According to GGA-PBEsol, the niobium bismuth sulfide Nb<sub>2</sub>BiS<sub>6</sub> (C2/m, no. 12) (-0.5% biaxial strain in the (001) plane) has a volume of 22.5 Å³/atom. According to DFT-LDA, PbCO3 (Pmmn) has a volume of 11.5 Å³/atom. Experimentally, PbCO3 (Pnma) has a volume of 13.54 Å³/atom (diffraction). According to r2SCAN meta-GGA, Y<sub>3</sub>Hg<sub>2</sub>Al<sub>7</sub> intermetallic (R-3m, no. 166) has a volume of 20.1 Å³/atom. At the SevenNet-l3i5 (machine-learned potential) level, the strontium chromium carbide Sr<sub>4</sub>Cr<sub>2</sub>C (I4<sub>1</sub>/amd, no. 141) (remark: not the ground state) shows a volume of 33.0 Å³/atom. According to BEEF-vdW, Sn<sub>2</sub>LaPt intermetallic (Cmcm, no. 63) has a volume of 25.2 Å³/atom. At the MACE-MPA-0 (machine-learned potential) level, the strontium copper oxide SrCu<sub>2</sub>O<sub>2</sub> (I4<sub>1</sub>/amd, no. 141) (-1% biaxial strain in the (100) plane) shows a volume of 14.9 Å³/atom. At the MACE-MPA-0 (machine-learned potential) level, the manganese tin tantalum oxide MnSn<sub>2</sub>TaO<sub>8</sub> (Cmm2, no. 35) shows a volume of 12.2 Å³/atom. According to r2SCAN meta-GGA, Pd<sub>9</sub>AgBi<sub>2</sub> intermetallic (P4/mmm, no. 123) (at 8 GPa) has a volume of 15.8 Å³/atom. According to r2SCAN meta-GGA, the lutetium tantalum oxide Lu<sub>6</sub>TaO<sub>12</sub> (R-3, no. 148) (-1% biaxial strain in the (0001) plane) has a volume of 12.7 Å³/atom. According to r2SCAN meta-GGA, Rh2O3(II)-type Fe<sub>2</sub>O<sub>3</sub> has a volume of 10.0 Å³/atom. Measurements on Fe2O3 (R-3c) find a volume of 10.06 Å³/atom (diffraction). According to PET-OMat-S (machine-learned potential), Sc2PdAu (P4/mmm) has a volume of 19.0 Å³/atom. At the GGA-PBEsol level, CrFe3 (R-3m) shows a volume of 10.8 Å³/atom. At the r2SCAN meta-GGA level, Zn<sub>4</sub>Cd<sub>3</sub>SSe<sub>6</sub> (Cm, no. 8) (+1.5% uniaxial strain along [010]) shows a volume of 24.8 Å³/atom. At the r2SCAN meta-GGA level, half-Heusler HfPtPb (F-43m) shows a volume of 22.1 Å³/atom. According to WC, Si<sub>3</sub>As<sub>4</sub> (P-43m, no. 215) has a volume of 21.2 Å³/atom. According to PBEsol+D3, ordered Cd<sub>0.75</sub>Zn<sub>0.25</sub>S (R-3m, no. 166) (at 8 GPa) has a volume of 17.1 Å³/atom. At the PET-OMat-S (machine-learned potential) level, L12 PtNi3 (Pm-3m) (-1.5% uniaxial strain along [110]) shows a volume of 12.0 Å³/atom. At the rev-vdW-DF2 level, N (P-1) (+1.5% uniaxial strain along [010]) shows a volume of 20.5 Å³/atom. At the GGA-PBEsol level, Sr<sub>2</sub>Rh<sub>2</sub>Co intermetallic (Immm, no. 71) shows a volume of 21.1 Å³/atom. According to GGA-PBEsol, the rhodium gallium carbide Rh<sub>3</sub>GaC (Pm-3m, no. 221) has a volume of 12.7 Å³/atom. At the HSE06 hybrid DFT level, the scandium tin selenide Sc<sub>4</sub>SnSe<sub>3</sub> (Cmmm, no. 65) shows a volume of 21.5 Å³/atom. At the r2SCAN+D3(BJ) level, W<sub>3</sub>NbSe<sub>7</sub>Te (P3m1, no. 156) shows a volume of 21.5 Å³/atom. At the SCAN level, D022 Pd<sub>3</sub>Nb (-2.4% biaxial strain in the (001) plane) shows a volume of 14.8 Å³/atom. When unstrained Pd3Nb (I4/mmm) is measured, the volume is 14.90 Å³/atom (diffraction). According to GFN1-xTB (tight binding), hcp Ru (P6<sub>3</sub>/mmc, no. 194) (+1.6% biaxial strain in the (0001) plane) has a volume of 14.4 Å³/atom. Measurements on unstrained Ru (P63/mmc) find a volume of 13.55 Å³/atom (diffraction).